orthorhombic MoAlGe (space group #43) | r²SCAN | elastic shear modulus 107 GPa | E 267 GPa
TiO<sub>2</sub>-II (space group #60) | r²SCAN+rVV10 | bulk modulus K 233 GPa; vs measured: bulk modulus = 206 GPa (quasi-hydrostatic compression in a laser-heated diamond anvil cell)
Zr2SnO5 (space group Pca21) | HSE06 | average volume per atom 12.9 A^3/atom
rhombohedral InBO<sub>3</sub> (space group #146) | r²SCAN | E<sub>f</sub> -2.26 eV atom⁻¹
kagome-staircase Ni<sub>3</sub>V<sub>2</sub>O<sub>8</sub> | r²SCAN+U | crystallographic density D<sub>x</sub> 4.85 g/cm^3 | E<sub>hull</sub> (compound itself excluded from the hull) -24 meV atom⁻¹; vs measured: density = 4.86 g/cm³ (powder, X-ray density, X-ray and neutron diffraction)
orthorhombic HfTe<sub>6</sub> (space group #63) | r²SCAN+D4 | theoretical energy band gap 0.00 eV
monoclinic KInGe<sub>4</sub>Se<sub>6</sub>S<sub>4</sub> (space group #5) | r²SCAN+rVV10 | average volume per atom 34.1 A^3/atom
monoclinic LaVO<sub>4</sub> (space group #14), F<sub>O</sub> | the study of a defect in HSE06 (with r²SCAN's lattice and size correction) | E<sub>A</sub> − E<sub>VBM</sub> of the defect (HSE06) 3.75 eV | deepest defect energy level above the VBM or below the CBM, whichever is closer (DFT-HSE06) 2.22 eV | dopant donor ionisation energy from the conduction-band edge calculated with HSE06 2.22 eV
cubic ZrTaC<sub>2</sub> (space group #227) | r²SCAN | E<sub>f</sub> -0.90 eV atom⁻¹
ilmenite-type CuVO<sub>3</sub> (space group #148), He<sub>i</sub> | r²SCAN | binding energy of an extra helium atom to the host lattice -1.32 eV | excess volume of the cell with one added He atom over the pristine cell 3.7 Å3 | change in total cell magnetisation on addition of one helium atom 0.00 μB
orthorhombic Rb<sub>6</sub>Cu<sub>3</sub>Mn<sub>2</sub>TaSe<sub>4</sub>S<sub>8</sub>(001) (space group #70) | r²SCAN | specific surface energy 0.13 J m-2
rhombohedral Zr<sub>12</sub>Co<sub>15</sub>Al<sub>32</sub> (space group #166) | r²SCAN | E<sub>f</sub> -0.56 eV atom⁻¹
cubic Ba<sub>26</sub>YO<sub>26</sub>N (space group #225) | r²SCAN0 | net magnetization 0.00 μB per atom
KSrSiTe3 (space group C2/m) | PBEsol | temperature derivative of the energy gap near 300 K at constant lattice parameters -0.683 meV/K | ε<sub>∞</sub> (PBEsol) 5.30 | static dielectric permittivity ε<sub>s</sub> from the PBEsol functional 8.5 | PBEsol mean polar optical phonon energy 18 meV
tetragonal Ba<sub>4</sub>ThHf<sub>3</sub>O<sub>12</sub>(210) (space group #128) | r²SCAN | specific surface energy 1.25 J m-2
PtRhSe2Cl2 (space group P21/m) | rev-vdW-DF2 | net magnetization 0.00 μB per atom